Calculated properties

| crystal | symmetry | case | experiment | method | remark | highest-frequency Γ mode without LO–TO splitting [cm^-1] |
|---|---|---|---|---|---|---|
| monoclinic Ag$_3$Ti$_2$ | C2/m | - | - | r²SCAN | without LO-TO splitting | 225 |
| orthorhombic GaNiRuSi | Pmmm | - | - | GGA-PBEsol | without LO-TO splitting | 328 |
| cubic AgMg$_2$Y | F-43m | - | - | HSE | without LO-TO splitting | 244 |
| rhombohedral AlB$_3$GaN$_5$ | R3m | at a pressure of 5 GPa | - | r²SCAN | without LO-TO splitting | 1255 |
| trigonal Au$_2$In$_2$MgNa | P-3m1 | - | - | r²SCAN | without LO-TO splitting | 223 |
| Zn2Cd4SeTe5 | P3m1 | -1.5% biaxial strain in the (0001) plane | - | GGA-PBEsol | without LO-TO splitting | 218 |
| monoclinic AsBiPSbTi$_4$ | P2/m | under biaxial strain of +3% in the (001) plane, other dimensions fixed | - | MACE-MPA-0 (machine-learned potential) | without LO-TO splitting | 362 |
| tetragonal ordered InP$_{0.6}$Sb$_{0.4}$ | I-4m2 | - | - | PET-OMAD-S (machine-learned potential) | without LO-TO splitting | 296 |
| rhombohedral GaPTi$_2$ | R-3m | - | - | PET-MAD-S 1.6 (machine-learned potential) | without LO-TO splitting | 426 |
| orthorhombic Ni$_5$Sn | Cmmm | - | - | GGA-PBEsol | without LO-TO splitting | 271 |
| monoclinic SrTe$_2$ | C2/c | - | - | r²SCAN | without LO-TO splitting | 155 |
| orthorhombic Ga$_2$Mg$_3$Rh | Immm | - | - | MACE-MPA-0 (machine-learned potential) | doubtful: it relaxed to a cell whose proportions differ from the given one's by over 8%; without LO-TO splitting | 271 |
| trigonal AsBiCaO$_6$ | P312 | - | - | DFT-LDA | without LO-TO splitting | 658 |
| reidite (ZrSiO4) | I41/a | +2.4% biaxial strain in the (001) plane, other dimensions held | unstrained ZrSiO4 (I41/a): highest zone-centre phonon = 887 cm⁻¹ (298 K, Raman) | r²SCAN | without LO-TO splitting | 828 |
| MoP | P-6m2 | - | highest zone-centre phonon = 409 cm⁻¹ (single crystal, Raman at room temperature) | PET-OMat-S (machine-learned potential) | without LO-TO splitting | 403 |
| tetragonal CuGa$_2$Ti | P4/mmm | - | - | GGA-PBEsol | without LO-TO splitting | 301 |
| TiNbWAl | P4mm | - | - | HSE | without LO-TO splitting | 314 |
| tetragonal GeMg$_2$N$_4$Sn | I-4 | - | - | B3LYP | without LO-TO splitting | 698 |
| BSi2P | I-42d | at 8 GPa | - | GGA-PBEsol | without LO-TO splitting | 821 |
| rhombohedral CaLiPdZn | R3m | - | - | GGA-PBEsol | without LO-TO splitting | 346 |
| AlIn3S2Se4 | Cm | - | - | HSE | without LO-TO splitting | 477 |
| SbOF | Pna21 | - | - | rVV10 | without LO-TO splitting | 639 |
| B20 CoGe | P213 | - | - | r²SCAN | without LO-TO splitting | 297 |
| Ba2CdTeO6 | R-3 | +2.4% biaxial strain in the (0001) plane | unstrained Ba2CdTeO6 (Fm-3m): highest zone-centre phonon = 745 cm⁻¹ (powder, Raman) | r²SCAN | without LO-TO splitting | 691 |
| tetragonal CoCuSn$_4$ | P4/mmm | - | - | HSE03 | without LO-TO splitting | 186 |
| rhombohedral Ga$_3$Mg$_2$Ru | R-3m | -3% (0001) biaxial strain | - | GGA-PBEsol | without LO-TO splitting | 342 |
| tetragonal CoSb$_2$ | I4/mcm | - | - | HSEsol | without LO-TO splitting | 175 |
| MgZn3Hg2S5Se | Cm | - | - | GGA-PBEsol | without LO-TO splitting | 351 |
| tetragonal PdRuSc$_2$ | P4/mmm | - | - | GGA-PBEsol | without LO-TO splitting | 325 |
| trigonal Br$_6$RbScZn | P312 | - | - | GGA-PBEsol | without LO-TO splitting | 262 |
| rhombohedral Ge$_4$Ru$_3$W | R3 | - | - | SevenNet-l3i5 (machine-learned potential) | without LO-TO splitting | 288 |
| tetragonal Ga$_2$Te$_5$ | I4/m | uniaxially strained by +0.75% along [100] | - | HSE | without LO-TO splitting | 237 |